First-principles data

Calculations on antifluorite magnesium germanide (Fm$\bar{3}$m) with GW (G0W0 from HSE06) yield a theoretical energy band gap of 0.6 eV. Experiment gives it a band gap of 0.57 eV (0 K, indirect).
Calculations on MgCu2In (Fm-3m) with r2SCAN+SOC yield a DOS near E$_{F}$ (about ±0.2 eV) of 0.204 states/eV per atom and an average v$_{F}$ of 13.00 10⁵ m/s.
With PBEsol, we obtain for Ga substituting for Fe (next to 8 Fe) in cubic triiron aluminide (Fm$\bar{3}$m) (dopant: Ga, 16.7%) a DOS near E$_{F}$ (about ±0.4 eV) of 1.016 states/eV per atom, an electron spin polarization in an energy window around E$_{F}$ of 3.48 %, a net spin magnetization integrated over the cell of 2.656 μB and a largest local magnetic moment (spin contribution) of 2.017 μB.
Calculations on cubic iron germanide with r2SCAN+rVV10 yield a magnetic moment per atom of 1.0 μB/atom. As measured, it has a saturation moment per atom of 0.5 μB (cubic B20).